formula; symmetry; lab value; method; calculated E_gap [eV]
diamond cubic Si; Fd-3m; band gap = 1.12 eV (diamond cubic, 300 K, absorptance spectroscopy with Tauc analysis); rSCAN; 0.78